Calculated properties

[GGA-PBEsol] Hf2TiO6 [I4/mmm], at 4 GPa (remark: doubtful): reciprocal of the direction-averaged inverse hole effective mass = 0.663 m0
[GGA-PBEsol] CaSn2AsBi [P3m1, trigonal]: heat of formation = -0.24 eV per atom
[RPBE] Ta2VC3 [Immm, orthorhombic]: density of states within about 0.2 eV of the Fermi energy = 0.427 states/eV per atom
[LDA] Re4S3Se3Te2 [P3m1, trigonal], at the lattice parameters of W4S3Se3Te2: density of states within about 0.4 eV of the Fermi energy = 0.809 states/eV per atom, max. atomic spin moment ms = 0.052 μB
[GGA-PBEsol] In3SbAs2 [P3m1]: volume = 30.3 Å3/atom
[LAK] GeTiO3 [Pm-3m, cubic] (remark: doubtful): reciprocal of the direction-averaged inverse hole effective mass = 1.520 m0
[WC] ordered Hg0.5Zn0.5S [P63mc, hexagonal], uniaxial strain ∥ [11-20]: +1.6%: min. optical phonon freq. at Γ (imag. as negative) = 19.37 cm^-1
[LDA] ordered InSb0.75P0.25 [P-43m, cubic]: min. optical phonon freq. at Γ (imag. as negative) = 41.17 cm^-1
[GGA-PBEsol] ordered Ta0.25Nb0.75Co2 [P3m1, trigonal], spin-polarized, FM: heat of formation = -0.21 eV per atom
[GGA-PBE] ordered ZnTe0.5Se0.5 [P-4m2, tetragonal]: min. optical phonon freq. at Γ (imag. as negative) = 59.54 cm^-1
[r²SCAN] CsCl-type NiAl: volume = 11.7 Å3/atom [observed: volume = 11.96 Å³/atom (diffraction)]
[GGA-PBE] Sc2In2AlN5 [I4mm, tetragonal], uniaxial strain ∥ [001]: +2.4%: average Poisson strain = -0.632 %
[PET-OMat-S (machine-learned potential)] CaCd2S3 [Cmmm, orthorhombic]: min. optical phonon freq. at Γ (imag. as negative) = -112.4 cm^-1
[PBE+D3(BJ)] SnSSe [P-3m1, trigonal]: C33 = 30.32 GPa, C44 = 11.07 GPa, ν_VRH = 0.246
[LDA] tetragonal PbO, -0.5% (001) biaxial strain: min. optical phonon freq. at Γ (imag. as negative) = 87.11 cm^-1
[GGA-PBE] AgIn [P4/mmm] (remark: without LO-TO splitting): highest Γ-point phonon frequency = 123 cm^-1